DFT results

crystal & space group & system & functional & remark & calculated VBM–CBM gap [eV] & measured \\
\hline
WSeTe & R3m & sheet, 1 layer & LDA & - & 1.44 & - \\
trigonal ScLaTe$_3$ & P3m1, #156 & two-dimensional crystal, 2 layers & HSE06 & doubtful: the gap is so narrow that the bands may be crossed or inverted & 0.04 & - \\
rhombohedral calcium nitride fluoride & R-3m, #166 & (11-20)-oriented surface, 5.3 Å film & PBE+D3 & - & 0.39 & - \\
Zn$_3$Cd$_2$MgO$_6$ & - & slab cut parallel to the (10-10) plane, about 10 Å thick ({11-20} on the underlying hexagonal axes) & r2SCAN & - & 1.49 & - \\
cubic disilver oxide & - & (111)-oriented surface, 11.1 Å film & r2SCAN & - & 0.56 & bulk Ag2O (Pn-3m): band gap 1.46 eV \\
orthorhombic AlCuMn$_2$ & Pmmm, #47 & (110)-oriented surface, 6.4 Å film & PBEsol & - & 0.00 & - \\
rhombohedral cadmium dichloride & R-3m, #166 & two-dimensional crystal, 2 layers & HSE06 & - & 4.97 & bulk CdCl2 (R-3m): band gap 6.4 eV (single crystal, near-normal-incidence reflectance) \\
In4AlP5 & R3m & - & PBEsol & - & 0.89 & Al0.2In0.8P (P63mc): band gap 1.8 eV (nanostructure, 300 K, broad cathodoluminescence peak assigned to the shell) \\